Simulation summary

When TaNO (I41md) is calculated with r2SCAN+rVV10, the formation enthalpy is -2.14 eV/atom.
When Au₃In (P4/mmm) is calculated with BEEF-vdW, the average volume per atom is 20.3 Å3/atom. When Au3In (Pmmn) is measured, the volume is 17.98 Å³/atom (diffraction).
When ScZnNiIn (F4̄3m) is calculated with PBEsol, the second-order elastic constant C44 is 70.57 GPa, the intraband plasma frequency ωp (isotropic average) is 4.230 eV, the ⟨ρλ⟩ (orientational average) is 13.79 10⁻¹⁶ Ω m², the Voigt-Reuss-Hill Poisson ratio ν_VRH is 0.329, the longitudinal acoustic velocity (polycrystalline average) is 4.740 km/s and the polycrystalline shear wave velocity is 2.392 km/s.
When Ag₂Cu₃Al₃ (R32) (in the Ag₂Zn₃Al₃ lattice) is calculated with PBEsol, the DOS within ~0.2 eV of EF is 0.323 states/eV per atom.
We ran vdW-DF2 on Ru₂Pt₃Ag (P4/mmm) (remark: doubtful: it includes the strain energy of another functional's geometry) and found that its formation enthalpy is 0.20 eV/atom.
When CsScSe2 (C2/c) is calculated with evGW@r2SCAN, the computed E_gap is 4.95 eV.
We ran PBEsol on Al₂GaP₃ (R3) (remark: without LO-TO splitting) and found that its highest optical phonon frequency at Γ is 434 cm⁻¹.
We ran PBEsol on ordered Mg₀.₈Zn₀.₂O (Immm) (P = 6 GPa) and found that its frequency of the lowest Γ-point optical mode (negative values denote imaginary frequencies) is 152.1 cm⁻¹, its direction-averaged lattice contribution to the thermal conductivity at 300 K is 24.44 W m⁻¹ K⁻¹ and its average κL at 300 K (isotopically pure) is 25.66 W m⁻¹ K⁻¹.
When Co₂Sn₂Ge (P3̄m1) is calculated with SevenNet-0 (machine-learned potential) (remark: doubtful: it relaxed to a cell whose proportions differ from the given one's by over 8%), the G_Hill is 20.62 GPa, the Hill-averaged Young's modulus is 58.08 GPa, the second-order elastic constant C11 is 141.7 GPa, the second-order elastic constant C12 is 99.29 GPa, the second-order elastic constant C13 is 91.54 GPa and the second-order elastic constant C33 is 115.0 GPa.
When NaLiTe (Pnma) is calculated with r2SCAN, the formation enthalpy is -1.18 eV/atom.
We ran LDA on LaZrPd2 (P4/mmm) (remark: doubtful: it includes the strain energy of another functional's geometry) and found that its formation enthalpy is -0.64 eV/atom.
We ran r2SCAN on Na₂ZnO₂ (Ibam) (remark: without LO-TO splitting) and found that its highest optical phonon frequency at Γ is 524 cm⁻¹.
When ordered GaP₀.₂Sb₀.₈ (Cm) is calculated with PET-OMAD-S (machine-learned potential) (remark: without LO-TO splitting), the highest optical phonon frequency at Γ is 331 cm⁻¹.
When CdPb₂Sn₂Te₅ (Imm2) is calculated with r2SCAN, the mass density is 7.163 g/cm³, the mean distance to the closest neighbouring atom is 3.133 angstrom, the lattice parameter a is 4.507 angstrom, the lattice constant b is 6.418 angstrom, the cell parameter along the c axis is 22.48 angstrom and the average nearest-neighbor distance at the 6-coordinate Cd site is 3.113 angstrom.
When YNbSi (P4/nmm) is calculated with LDA, the formation enthalpy is -0.68 eV/atom.
We ran LAK on InAlN2 (P3m1) and found that its average volume per atom is 13.3 Å3/atom.